Computed values

PBE+D3 gives wurtzite copper(I) hydride a single-crystal elastic constant C33 of 175 GPa, a single-crystal elastic constant C44 of 37.2 GPa and a single-crystal elastic constant C66 of 34.8 GPa.
HSE06+D3 gives cubic calcium boride in Pm-3m, no. 221 a B_0 of 162 GPa. When CaB6 (Pm-3m) is measured, the bulk modulus is 170 GPa (powder, synchrotron XRD in a diamond anvil cell at room temperature).
revPBE predicts that Mn3Al2Si3O12 in Ia-3d has a spin magnetic moment of Mn of 4.28 μ_B.
vdW-DF3-opt2 predicts that elemental silicon (remark: the same as without the splitting, since it has no polar mode) has a highest zone-center phonon frequency with LO-TO splitting of 507 cm⁻¹. In the lab, it shows a zone-centre LO phonon of 63 meV (300 K).
RPBE gives cubic La3Se4 in I-43d, no. 220 a P-wave velocity of 3.52 km/s, a transverse sound velocity of 1.63 km/s and a Debye temperature of 180 K. Experimentally, La3Se4 (I-43d) has a Debye temperature of 195 K (calorimetric).
G0W0 and the Bethe-Salpeter equation, for the lowest exciton, which may be dark or indirect gives beta-GeS2 in P21/c (on the r2SCAN+rVV10 structure) a calculated optical energy gap of 3.54 eV. In experiments on GeS2 (phase not stated), the band gap is 3.4 eV.
LDA predicts that tetragonal NbTbBa2O6 in I4/m, no. 87 has a ΔE_f of -3.45 eV atom⁻¹.
revPBE predicts that B35 iron monogermanide has a lattice parameter along the a axis of 4.985 Å and a unit cell dimension c of 4.095 Å. Experiment gives it a = 5.002, c = 4.055 Å (hexagonal B35 (CoSn type)).
r2SCAN+D4 gives Ba2YCu3O7 in Pmmm a single-crystal elastic constant C33 of 171 GPa, a single-crystal elastic constant C44 of 59.3 GPa and a single-crystal elastic constant C66 of 98.9 GPa.
MACE-MPA-0 (a learned potential that was trained on PBE), at its own relaxed structure and not DFT's gives Pt2Si in I4/mmm (remark: in space group Fm-3m) a volume of 15.6 Å3/atom. Experimentally, it has a volume of 15.49 Å³/atom (diffraction).
HSE06+D3 predicts that LiYF4 in I41/a (remark: the highest polar mode's) has a TO phonon frequency at Γ of 458 cm⁻¹.
vdW-DF3-opt2 gives hexagonal Pt2B in P63/mmc, no. 194 a ΔE_f of -0.17 eV atom⁻¹.